Benchmark for PN4H8Cl (Pbcn)

Volume
- calculated, r²SCAN+rVV10: 9.76 Å³/atom
- expt.: 10.32 Å³/atom (diffraction)